Calculated properties

r²SCAN run on chalcopyrite AgAlSe2 [I-42d] finished: average volume per atom = 24.6 Å3/atom [expt.: volume 23.83 Å³/atom (diffraction)]
HSE03 run on L10 CoPt [P4/mmm], -1.5% biaxial strain in the (001) plane finished: average volume per atom = 14.1 Å3/atom [expt.: unstrained CoPt (P4/mmm): volume 13.34 Å³/atom (diffraction)]
MEAM (force field) run on 4H-SiC, started as P63mc (form 2) finished: average volume per atom = 10.4 Å3/atom [expt.: SiC (R3m): volume 10.36 Å³/atom (diffraction)]
MACE-MPA-0 (machine-learned potential) run on ZrW2TaC4 [C2/m] finished: average volume per atom = 11.3 Å3/atom
r²SCAN run on MgCd4S3Te2 [R3m], -3% uniaxial strain along [0001] finished: average volume per atom = 28.5 Å3/atom
r²SCAN run on Ca2Ru3O8 [C2/m] (remark: doubtful) finished: average volume per atom = 12.4 Å3/atom
PET-MAD-S 1.6 (machine-learned potential) run on monoclinic Si [C2/m] finished: average volume per atom = 21.0 Å3/atom [expt.: Si (Fd-3m): volume 20.02 Å³/atom (diffraction)]
SevenNet-0 (machine-learned potential) run on La4NiPdN4 [Cmmm] finished: average volume per atom = 17.8 Å3/atom
OFR2 run on Nb2Ni3Si4 [P-3m1] finished: average volume per atom = 14.2 Å3/atom
PBEsol run on orthorhombic Nb₂S₅ [Pmma] finished: average volume per atom = 22.0 Å3/atom
PBEsol run on cubic Ba₂TiTaO₆ [Fm3̄m], at 3 GPa finished: average volume per atom = 12.9 Å3/atom
PBEsol+U run on cubic ScPd₃B [Pm3̄m] finished: average volume per atom = 14.5 Å3/atom
PBEsol run on NaCl-type CdTe, -0.75% biaxial strain in the (110) plane finished: average volume per atom = 26.9 Å3/atom [expt.: unstrained CdTe (F-43m): volume 34.01 Å³/atom (diffraction)]
EAM (force field) run on orthorhombic Co₃Ni₇ [Amm2], +2% uniaxial strain along [100] finished: average volume per atom = 11.7 Å3/atom
PBEsol run on CdMgSSe [R3m] finished: average volume per atom = 25.3 Å3/atom
rev-vdW-DF2 run on monoclinic HfZrSTeSe₂ [Pm], -2.25% biaxial strain in the (100) plane finished: average volume per atom = 25.0 Å3/atom
vdW-DF-cx run on orthorhombic TaPtSi [Pnma] finished: average volume per atom = 15.1 Å3/atom
HSE06 run on Bi12ZrO20 [I23] finished: average volume per atom = 16.5 Å3/atom
PET-MAD-S 1.6 (machine-learned potential) run on ScInPo2 [P-3m1] finished: average volume per atom = 33.8 Å3/atom
r²SCAN run on tetragonal SrAu₄Bi₄ [I4/m] finished: average volume per atom = 27.6 Å3/atom
PBEsol run on orthorhombic Zr₃AlN [Cmcm], +1.6% biaxial strain in the (010) plane finished: average volume per atom = 17.4 Å3/atom
PET-MAD-S 1.6 (machine-learned potential) run on orthorhombic CaLi₄P₂ [Cmmm] finished: average volume per atom = 18.3 Å3/atom
PBEsol run on tetragonal Pb₂TiTaO₆ [P4/mmm] finished: average volume per atom = 12.7 Å3/atom
r²SCAN run on Co7Pb [I4/mmm] (remark: doubtful) finished: average volume per atom = 12.5 Å3/atom